Simulation summary

According to r²SCAN, Ba<sub>2</sub>Hg<sub>2</sub>As (R-3m, #166) has a volume of 34.4 Å³ per atom.
At the PET-OMat, harmonic (on a structure that the potential relaxed and DFT didn't) level, CaMgCo<sub>2</sub>H<sub>6</sub> (Fm-3m, #225) (element: H) shows a lowest optical phonon at Γ (negative if imaginary) by a learned potential of 175 cm⁻¹, a highest phonon at Γ without the LO shift by a learned potential of 1472 cm⁻¹, a lowest phonon among the waves that double the cell (negative if imaginary) by a learned potential of 137 cm⁻¹, a most imaginary phonon (negative, or 0 if there is none) by a learned potential of 0 cm⁻¹, a top of the phonon spectrum by a learned potential of 1472 cm⁻¹ and a mean phonon frequency by a learned potential of 644 cm⁻¹.
According to GGA-PBEsol, Hf<sub>2</sub>NCl<sub>2</sub> (P-3m1, #164) has a density of 8.19 g/cm³ and a states at Fermi level of 0.22 per eV per atom.
According to r²SCAN, Cd<sub>3</sub>Po<sub>2</sub>S (Imm2, #44) has a density of 6.50 g/cm³, an energy above competing phases of 33 meV/atom, a cohesive energy of 2.23 eV/atom and a states at Fermi level of 0.00 per eV per atom.
At the r²SCAN+rVV10 level, La<sub>3</sub>TiBi<sub>5</sub> (P6<sub>3</sub>/mcm, #193) shows a magnetic moment of 0.00 μB per atom.
At the r²SCAN level, Cs2(NO3)Cl (Cm) shows a density of 3.61 g/cm³, an energy above competing phases of 24 meV/atom and a cohesive energy of 3.67 eV/atom.
According to r²SCAN+rVV10, W(NH3)O3 (P1) has a formation energy of -1.39 eV per atom.
According to HSE06, SnMoO<sub>3</sub>F<sub>2</sub> (P1, #1) has a theoretical band gap of 3.27 eV.
According to r²SCAN, RbLuSe<sub>2</sub> (R-3m, #166) has a volume of 29.4 Å³ per atom. In the lab, RbLuSe2 (R-3m) shows a volume of 29.06 Å³/atom (153 K, diffraction).
According to Boltzmann equation in r²SCAN, Ba<sub>2</sub>RhPaO<sub>6</sub> (Fm-3m, #225) (temperature: 300) has a mean lattice thermal conductivity in r2SCAN at 300 K of 6.69 W/(m K).
According to r²SCAN+rVV10, PdP<sub>4</sub>S<sub>6</sub> (F-43m, #216) has a magnetic moment of 0.00 μB per atom.
At the r²SCAN+rVV10, averaged at 300 K level, NaSH (P4mm) shows a mean hole mass of 1.44 mₑ.
At the r²SCAN level, LiCaMg (Cmcm, #63) shows a formation energy of -0.08 eV per atom.
According to HSE06, Ca<sub>3</sub>SiO (P6<sub>3</sub>/mmc, #194) has a volume of 21.2 Å³ per atom. When Ca3SiO (Pnma) is measured, the volume is 20.98 Å³/atom (diffraction).
At the optB86b-vdW level, CaSeO2 (P3) shows a magnetic moment of 0.00 μB per atom.
According to r²SCAN+rVV10, NaI (Fm-3m) has a shear modulus of 11 GPa and a Young's modulus of 28 GPa. When it is measured, the shear modulus is 8.5 GPa (cubic, polycrystal, 293 K) and the Young's modulus is 22 GPa.
According to Boltzmann equation in PET-MAD, on a structure that the potential relaxed and DFT didn't, PtSnO4 (P2/m) (temperature: 300, grain: 20) has a mean lattice thermal conductivity at 300 K by the Boltzmann equation in a learned potential of 26.10 W/(m K), a lattice thermal conductivity in its best direction at 300 K by the Boltzmann equation in a learned potential of 40.92 W/(m K), a lattice thermal conductivity in its worst direction at 300 K by the Boltzmann equation in a learned potential of 16.95 W/(m K), a ratio of the best direction's lattice thermal conductivity to the worst's at 300 K by the Boltzmann equation in a learned potential of 2.41, a mean lattice thermal conductivity with one isotope of each element at 300 K by the Boltzmann equation in a learned potential of 26.66 W/(m K) and a mean width of the phonons, as a share of their frequency, at 300 K by the Boltzmann equation in a learned potential of 0.9 %.
At the r²SCAN+rVV10 level, LuPdZn (Pnma, #62) shows a width of the hyperbolic range of photon energy of 0.00 eV, a chroma C* of 7, a lightness L* of 81, a redness a* of 1, a yellowness b* of 6 and a least plasma energy over polarisations of 3.28 eV.
At the r²SCAN+rVV10 level, KHg(CN)<sub>2</sub>I (Cmcm, #63) shows a static dielectric constant of 12.1.
According to r²SCAN+rVV10, Rb2At6IBr (P1) has a formation energy of -0.68 eV per atom.
At the r²SCAN, from the optical spectrum level, Y<sub>2</sub>Mo<sub>3</sub>Sn<sub>4</sub> (P2<sub>1</sub>/c, #14) shows a plasma energy of the free electrons of 1.52 eV.
At the GGA-PBEsol level, purple gold (AuAl<sub>2</sub>) shows a density of 7.70 g/cm³ and a states at Fermi level of 0.30 per eV per atom. When it is measured, the density is 7.5 g/cm³ (C1).
At the a learned potential, harmonic, on a structure that the potential relaxed and DFT didn't level, YBi<sub>2</sub>O<sub>3</sub>Cl<sub>3</sub> (C2/m, #12) shows a lowest optical phonon at Γ (negative if imaginary) by a learned potential of 75 cm⁻¹, a highest phonon at Γ without the LO shift by a learned potential of 550 cm⁻¹, a lowest phonon among the waves that double the cell (negative if imaginary) by a learned potential of 25 cm⁻¹, a most imaginary phonon (negative, or 0 if there is none) by a learned potential of 0 cm⁻¹, a top of the phonon spectrum by a learned potential of 578 cm⁻¹ and a mean phonon frequency by a learned potential of 236 cm⁻¹.
According to r²SCAN with independent particles and HSE06's gap, at 589 nm, LiMg2TcN4 (Pnma) has a birefringence at 589 nm, if that lies below the direct gap of 0.058 and a refractive index at 589 nm, if that lies below the direct gap of 2.57.
According to the Bethe-Salpeter equation for an X-ray absorption spectrum (on r²SCAN's bands), (NO<sub>2</sub>)H<sub>3</sub>F<sub>4</sub> (R3, #146) has a cross-section at the first peak of the N K edge by the Bethe-Salpeter equation of 15.553 Mb.
According to r²SCAN, Zr<sub>2</sub>TiTaP<sub>2</sub> (P-4m2, #115) has a formation energy of -1.16 eV per atom.
At the HSE06 level, Cu<sub>3</sub>Ga<sub>5</sub>As<sub>2</sub>Se<sub>6</sub> (P-42m, #111) shows a volume of 22.4 Å³ per atom.
According to the Bethe-Salpeter equation (on r²SCAN's bands), scheelite-type barium molybdate(VI) (I4<sub>1</sub>/a, #88) has a binding energy of the lowest singlet exciton by the Bethe-Salpeter equation of 2.200 eV, a height of the first bright exciton above the lowest singlet of 369 meV, a total oscillator strength of the first bright exciton of 0.29 per nm³, a best-polarised oscillator strength of the first bright exciton of 0.9 per nm³ and a height of the lowest singlet exciton above the lowest triplet of 304.8 meV.
At the r²SCAN+rVV10 level, SiHBr (C2/m, #12) shows a magnetic moment of 0.00 μB per atom.
According to GW (G₀W₀@r²SCAN), La<sub>2</sub>GeI<sub>2</sub> (R-3m, #166) (start: r²SCAN) has a theoretical band gap of 0.73 eV.
At the r²SCAN+rVV10 level, Ga3IrTeS2 (Cm) shows a theoretical band gap of 1.53 eV.
According to r²SCAN, VIrGe (Pnma) (no spin) has a formation energy of -0.34 eV per atom.